{"formula": "β-Ga2Se3", "sg": "Cc", "xc": "HSEsol", "volume [Å³ per atom]": 24.3, "lab value": "volume 24.56 Å³/atom (diffraction)"}